First-principles data

When hexagonal La3NaTe4 in #194 is calculated with r2SCAN+rVV10, the magnetic moment per atom is 0.00 μB/atom.
We ran r²SCAN on VRu4Ge3 in Im-3m and found that its magnetic moment per atom is 0.09 μB/atom.
We ran r²SCAN on CsRbGa2S4 in C2/c and found that its magnetic moment per atom is 0.00 μB/atom.
We ran r²SCAN on tetragonal CoLa2LiO6 in #87 (remark: the magnetic order is undecided) and found that its magnetic moment per atom is 0.20 μB/atom.
We ran r²SCAN on CeSmN2 in I41/amd (remark: 4f moments left out; the magnetic order is undecided) and found that its magnetic moment per atom is 0.00 μB/atom.
We ran HSE06 on orthorhombic GaBeSiN3 in #33 and found that its magnetic moment per atom is 0.00 μB/atom.
When Tl2InGaTe4 in I-42m is calculated with r2SCAN+rVV10, the magnetic moment per atom is 0.00 μB/atom.
When α-SnS in #62 is calculated with r²SCAN, the magnetic moment per atom is 0.00 μB/atom.
We ran r²SCAN on orthorhombic Ga6La in #63 and found that its magnetic moment per atom is 0.00 μB/atom.
When tetragonal GaCu6Ge in #123 is calculated with r²SCAN, the magnetic moment per atom is 0.00 μB/atom.
When rhombohedral ScSe in #160 is calculated with r²SCAN, the magnetic moment per atom is 0.00 μB/atom.
When tetragonal ZrCaN2 in #141 is calculated with r²SCAN, the magnetic moment per atom is 0.00 μB/atom.
When tetragonal Zn3Au2Rh2 in #139 is calculated with r²SCAN, the magnetic moment per atom is 0.00 μB/atom.
We ran r²SCAN on orthorhombic Nb12TiTl2O33 in #65 and found that its magnetic moment per atom is 0.00 μB/atom.
When monoclinic GeTeO4 in #11 is calculated with r2SCAN+D4, the magnetic moment per atom is 0.00 μB/atom.
We ran HSE06 on LiFePO4 in Pnma and found that its magnetic moment per atom is 0.00 μB/atom. Experimentally, it has a saturation moment per atom of 0.6286 μB (orthorhombic olivine, single crystal, in a saturating field, 5 K, pulsed-field magnetization).
We ran r2SCAN+rVV10 on monoclinic Al5LiSb4Te2 in #5 and found that its magnetic moment per atom is 0.00 μB/atom.
We ran r²SCAN on monoclinic Pt2GeSi in #4 and found that its magnetic moment per atom is 0.00 μB/atom.
When h-BN-type ZnO in #194 is calculated with r²SCAN, the magnetic moment per atom is 0.00 μB/atom. In experiments on ZnO (P63mc), the saturation moment per atom is 0.0045 μB (298 K, defect-induced, 480 nm sputtered oxygen-tuned film; thicker films diamagnetic, SQUID magnetometry).
We ran r²SCAN on orthorhombic Pd2LaBa in #59 and found that its magnetic moment per atom is 0.00 μB/atom.
When tetragonal Sn2Pt15Ta2Tm in #139 is calculated with r²SCAN (remark: 4f moments left out), the magnetic moment per atom is 0.00 μB/atom.
We ran r²SCAN on hexagonal MoTe2 in #190 and found that its magnetic moment per atom is 0.00 μB/atom.
When Zn5I2O12 in R3 is calculated with r²SCAN, the magnetic moment per atom is 0.00 μB/atom.
When TiVB2C in R-3m is calculated with r²SCAN, the magnetic moment per atom is 0.00 μB/atom.